DFT results

r2SCAN predicts that W6C5 (C2/m) has a formation energy per atom of 0.1 eV per atom.
PBEsol gives CuO (P42/mmc) a formation energy per atom of -0.6 eV per atom. Experiment gives CuO (C2/c) a formation enthalpy of -157 kJ/mol, or -0.814 eV/atom (298 K).
PET-OMat-S (machine-learned potential) gives AuGaAl (F-43m) a formation energy per atom of -0.3 eV per atom.
PBE+D3(BJ) predicts that ZrTe2 (P-3m1) has a formation energy per atom of -0.9 eV per atom. Measurements on it find a formation enthalpy of -294.1 kJ/mol, or -1.016 eV/atom (powder, 298.15 K, fluorine combustion calorimetry).
r2SCAN gives ZrO2 (P42/nmc) a formation energy per atom of -3.7 eV per atom. As measured, ZrO2 (phase not stated) has a formation enthalpy of -258.2 kcal/mol (298 K).
r2SCAN+SOC gives IrRh5 (C2/m) (remark: doubtful: it includes the strain energy of another functional's geometry) a formation energy per atom of 0.0 eV per atom.
PW91 predicts that LaRe2SiC (Cmcm) (remark: doubtful: it includes the strain energy of another functional's geometry) has a formation energy per atom of -0.4 eV per atom.
PBE gives HfSiO4 (F-43m) a formation energy per atom of -3.0 eV per atom. As measured, HfSiO4 (hafnon (zircon structure), I41/amd) has a formation enthalpy of -2050.6 kJ/mol (298 K, drop solution calorimetry).